Simulation summary

PET-MAD-S 1.6+D3(BJ) (machine-learned potential) predicts that Ga2AlAs3 [P3m1] (at 1 GPa) has a cell volume per atom of 22.2 Å³ per atom.
PET-OMAD-S+D3(BJ) (machine-learned potential) predicts that ordered Zn0.4Hg0.6Te [I-4m2] has a cell volume per atom of 30.7 Å³ per atom.
HSE06 hybrid DFT gives MoWN4 [Pmm2] a cell volume per atom of 9.3 Å³ per atom.
TM gives ZnCuMg4 [I422] a cell volume per atom of 18.1 Å³ per atom.
HSE06 hybrid DFT gives RhMoV2 [P4/mmm] a cell volume per atom of 13.7 Å³ per atom.
DFT (PBEsol) predicts that VHf2NbC4 [Pmmm] has a cell volume per atom of 11.1 Å³ per atom.
PET-OMAD-S (machine-learned potential) predicts that delafossite AlAgO2 [R-3m] (+1.6% (10-10) biaxial strain) has a cell volume per atom of 11.2 Å³ per atom. When unstrained AlAgO2 (P63/mmc) is measured, the volume is 11.09 Å³/atom (diffraction).
WC gives La2P [Pnnm] a cell volume per atom of 31.7 Å³ per atom.
HSE06+D3 gives SnCl3 [C2/m] (P = 2 GPa) (remark: doubtful: the cells may differ in a second way, such as a distortion that only some of them made, so their differences needn't come from the stated change) a cell volume per atom of 29.0 Å³ per atom.
rev-vdW-DF2 gives ordered Si0.5Ge0.1Sn0.4 [R3m] (P = 2 GPa) a cell volume per atom of 26.0 Å³ per atom.
DFT (PBEsol) gives BiHg4Sb7 [P3m1] a cell volume per atom of 28.0 Å³ per atom.
HSEsol gives Mo4Ta [I4/m] (+3.6% (001) biaxial strain) a cell volume per atom of 16.3 Å³ per atom.